Simulation summary

SiO2 (Ima2), -0.8% biaxial strain in the (001) plane | DFT-PBEsol | volume 18 Å³ per atom [experimental value: unstrained SiO2 (P3221): volume = 12.56 Å³/atom (diffraction)]
GaSb, +2% biaxial strain parallel to (001), zero out-of-plane strain | PBEsol+SOC (remark: doubtful: so small a gap may close between the k-points) | computed band gap E<sub>g</sub> 0.0 eV [experimental value: unstrained GaSb (zincblende, F-43m): band gap = 0.67 eV (300 K)]
monoclinic Li<sub>2</sub>NbO<sub>6</sub>Ta (#12) | vdW-DF | hole effective mass (harmonic mean over directions) 1.676 m₀
MgCd2CuO4 (P3m1) | DFT (LDA) (remark: doubtful: it includes the strain energy of another functional's geometry) | enthalpy of formation -1.4 eV/atom
SnGeGaSb3Te8 (Pm) | hybrid DFT (HSE06) | computed band gap E<sub>g</sub> 0.0 eV
trigonal ordered WSe<sub>0.5</sub>Te<sub>1.5</sub> (#156), uniaxially strained by -2.4% along [11-20] | DFT (LDA) | computed E<sub>g</sub>^dir 1.138 eV
KNaNb2O6 (R3m) | DFT (r2SCAN) | electron band mass 0.95 m₀
CsCl-type AuLi (#221) | LAK | density of states N(E) averaged over approximately E<sub>F</sub> ± 0.2 eV 0.201 states/eV per atom
monoclinic MoS<sub>2</sub>Se<sub>2</sub>W (#6), (001) biaxial strain, ε = +3% | r2SCAN+D3(BJ) | E<sub>strain</sub> 26.36 meV/atom | average in-plane stress (tensile positive) 7.118 GPa
Co2Ni2GeSi3 (Pm), +2.4% biaxial strain in the (001) plane | DFT-PBE | maximum first-shell bond length around silicon 2.757 Å | relative change in the (001) interplanar spacing -2.206 %
orthorhombic ordered NbAs<sub>0.5</sub>P<sub>0.5</sub> (#44) | AM05 | enthalpy of formation -0.9 eV/atom
monoclinic Hf<sub>3</sub>NbS<sub>8</sub> (#10), uniaxially strained by +1.5% along [010] | r2SCAN+D3(BJ) | E<sub>strain</sub> 2.131 meV/atom | uniaxial stress (tension positive) 2.155 GPa
trigonal CdSe<sub>3</sub>Zn<sub>2</sub> (#156) | HSE06+D3(BJ) | computed E<sub>g</sub>^dir 1.750 eV
monoclinic Nb<sub>5</sub>Sb<sub>6</sub>Ta (#8) | PW91 | computed band gap E<sub>g</sub> 0.0 eV
cubic BSc<sub>3</sub>Sn (#221), uniaxially strained by +1% along [111] | DFT (LDA) | E<sub>strain</sub> 0.924 meV/atom | uniaxial stress (tension positive) 1.580 GPa
gamma-TiH (P42/mmc) | DFT (r2SCAN) | density of states N(E) averaged over approximately E<sub>F</sub> ± 0.2 eV 0.478 states/eV per atom | avg. Fermi velocity v<sub>F</sub> 2.779 10⁵ m/s
tetragonal MnNNi<sub>3</sub> (#123) | SevenNet-l3i5 (machine-learned potential) | Voigt–Reuss–Hill shear modulus 53.35 GPa | modulus of elasticity (Hill average) 139.5 GPa | second-order elastic constant C<sub>11</sub> 269.1 GPa | second-order elastic constant C<sub>12</sub> 122.7 GPa | second-order elastic constant C<sub>13</sub> 34.63 GPa | second-order elastic constant C<sub>33</sub> 201.8 GPa
orthorhombic O<sub>5</sub>Ta<sub>2</sub> (#55), (010) biaxial strain, ε = +2.4% | DFT-PBE (remark: doubtful) | hole effective mass (harmonic mean over directions) 4.983 m₀
monoclinic Cl<sub>6</sub>K<sub>5</sub>Rb (#12) | PBE+D3 | computed E<sub>g</sub>^dir 4.951 eV
Bi<sub>2</sub>S<sub>3</sub>, atomically thin sheet | DFT (r2SCAN) | conduction band minimum below the vacuum level 5.2 eV
hexagonal AsTi (#194) | DFT-PBE | length of lattice vector a 3.651 Å | c 12.10 Å | mass per unit volume 5.840 g/cm^3 | nearest-neighbor distance averaged over all atoms 2.568 Å [experimental value: a = 3.64, c = 12.06 Å (powder)]
Mo<sub>3</sub>Nb<sub>2</sub>S<sub>12</sub>V, atomically thin sheet | DFT-PBEsol | density of states N(E) averaged over approximately E<sub>F</sub> ± 0.2 eV 0.485 states/eV per atom
LuYTi2O6 (No. 123), using the LuYAl2O6 cell parameters | DFT-PBE | nearest-neighbor distance averaged over all atoms 1.996 Å | mean Ti-site bond distance (CN = 6) 1.845 Å
tetragonal CoMn<sub>2</sub>Pd (#123) | r2SCAN+rVV10 | computed band gap E<sub>g</sub> 0.0 eV
trigonal Bi<sub>4</sub>GeTe<sub>7</sub> (#164), (0001) biaxial strain, ε = -3% | GFN1-xTB (tight binding) | E<sub>strain</sub> 8.678 meV/atom | average in-plane stress (tensile positive) -1.656 GPa
rhombohedral GdNaSSe (#160), (0001) biaxial strain, ε = -1.5% | DFT-PBEsol | relative change in the (0001) interplanar spacing 1.220 %
monoclinic C<sub>8</sub>Hf<sub>6</sub>NbTa (#12), -4.5% biaxial strain parallel to (001), zero out-of-plane strain | DFT (r2SCAN) | nearest-neighbor distance averaged over all atoms 2.204 Å | shortest Hf–neighbor distance in the first coordination shell 2.215 Å | maximum first-shell bond length around hafnium 2.269 Å
rhombohedral AlGa<sub>2</sub>InO<sub>6</sub> (#146), -4.5% biaxial strain parallel to (0001), zero out-of-plane strain | DFT-PBEsol (remark: doubtful) | hole effective mass (harmonic mean over directions) 2.173 m₀
2H-SZn | PET-OMat-S (machine-learned potential) | bulk modulus B<sub>0</sub> 73 GPa [experimental value: bulk modulus = 76 GPa (single crystal)]
CsRbI8 (Pc) | mBJ | computed E<sub>g</sub>^dir 2.119 eV
Co3Au (Pm-3m) | DFT (LDA) | enthalpy of formation 0.2 eV/atom
cubic perovskite PbSnO3 (Pm-3m) | GW (G₀W₀@PBE) | computed E<sub>g</sub>^dir 3.704 eV [experimental value: PbSnO3 (Fd-3m): band gap = 2.8 eV (powder, UV-vis diffuse reflectance)]